## Al6P2As3Sb (P3m1)
optB86b-vdW results
remark: doubtful
electron band mass: 0.21 m0

## BeTe (P42/mnm), under uniaxial strain of +1% in the [110] direction
GFN1-xTB (tight binding) results
volume per atom: 22.7 Å^3/atom

## RbSc2Cl7 (Cmmm)
GW (G0W0@HSE06) results
calculated min. direct gap: 5.480 eV

## V3Al (P4/mmm), biaxial ε∥ = -1.6%, (100) plane
HSE06 results
volume per atom: 13.3 Å^3/atom

## HfSn3O8 (P-4m2), under uniaxial strain of -1.5% in the [001] direction
DD-r²SCANH results
calculated min. direct gap: 5.566 eV

## Co2Mn3O8 (P63mc)
SevenNet-l3i5 (machine-learned potential) results
remark: not the ground state
volume per atom: 10.7 Å^3/atom
experiment: Co2Mn3O8 (Pmn21): volume 10.16 Å³/atom (diffraction)

## Y2ZnSb (Amm2)
PBEsol results
remark: without LO-TO splitting
highest phonon wavenumber at q = 0 (without LO–TO splitting): 185 1/cm

## Ti3S3Se2Te (R3), [0001] axis strained by +3.6%, remaining dimensions unchanged
r²SCAN+D3(BJ) results
remark: without LO-TO splitting
highest phonon wavenumber at q = 0 (without LO–TO splitting): 363 1/cm

## In5BiS2Se2Te5 (Cm)
r²SCAN+D3(BJ) results
remark: doubtful
electron band mass: 0.39 m0

## SiC (P3m1)
GFN1-xTB (tight binding) results
volume per atom: 11.3 Å^3/atom
experiment: SiC (R3m): volume 10.33 Å³/atom (diffraction)

## anti-rutile Ti2N
r²SCAN+SOC results
DOS within ~0.2 eV of EF: 0.453 states/eV per atom

## Ca2CdIBr5 (Cm)
HSE06+D3(BJ) results
volume per atom: 31.2 Å^3/atom

## Zr2Zn3Ge (Pmm2)
MACE-MPA-0 (machine-learned potential) results
volume per atom: 17.5 Å^3/atom

## NaVNiAs2 (I-4m2)
PBEsol results
E_form: -0.41 eV/atom

## Hf2SnVO8 (Cmm2)
PET-OMat-S (machine-learned potential) results
lowest zone-center optical phonon frequency (negative if imaginary): 93.05 1/cm

## RhPt2Sn (P4/mmm), -1.2% uniaxial strain along [110]
r2SCAN results
volume per atom: 15.8 Å^3/atom

## NaCuHgSnSe4 (I-4), biaxial ε∥ = -1.2%, (110) plane
SevenNet-0 (machine-learned potential) results
volume per atom: 28.3 Å^3/atom

## BiSbTe3 (P2/m)
TPSSh results
calculated bandgap: 0.64 eV

## In4P2BiSb (P3m1)
PBEsol results
lowest zone-center optical phonon frequency (negative if imaginary): 21.09 1/cm

## VWMoSi6 (Fmm2)
TM results
E_form: -0.62 eV/atom

## Nb2Ag (Fmmm), same cell size and shape as Nb2Cu
optB88-vdW results
calculated bandgap: 0.00 eV

## K2NaAg3Sb2 (R-3m)
r²SCAN-L results
remark: doubtful
hole effective mass (harmonic mean over directions): 0.801 m0

## CdSiN2 (R-3m), same cell size and shape as CdCN2
AM05 results
DOS within ~0.2 eV of EF: 0.166 states/eV per atom
avg. Fermi velocity vF: 3.117 10⁵ m/s

## BeCd2ZnTe4 (R3m), +3% biaxial strain in the (0001) plane
PBE0+SOC results
calculated min. direct gap: 2.175 eV
elastic strain energy: 13.19 meV atom⁻¹
avg. in-plane stress (+ = tension): 2.240 GPa

## Ag2MnSnSe4 (I-42m)
PBEsol+SOC results
calculated bandgap: 0.00 eV

## In2BiSbS6 (Pmn21), biaxial ε∥ = -0.75%, (100) plane
r2SCAN results
remark: without LO-TO splitting
highest phonon wavenumber at q = 0 (without LO–TO splitting): 322 1/cm

## NbPt5 (P2/m)
HSE06 results
volume per atom: 15.4 Å^3/atom

## Ti3Se2 (I4/mmm)
BEEF-vdW results
E_form: -0.90 eV/atom

## CdMg2Zn2STe4 (Cm)
SG4 results
hole effective mass (harmonic mean over directions): 0.463 m0
CdZn4STe4–CdMg4STe4 mixing energy (Imm2 endmembers as reference): 9.212 meV atom⁻¹

## CrP2 (P63/mmc)
PBEsol+DMFT results
maximum long-time d-shell magnetic moment in the paramagnetic phase: 0.067 Bohr magnetons
maximum equal-time d-shell moment: 1.910 Bohr magnetons

## FeCo3Pt2 (P2/m)
EAM (force field) results
K0: 194 GPa

## LuFClI (R3m), on the lattice of LaFClI
HSE06+D3(BJ) results
calculated bandgap: 4.38 eV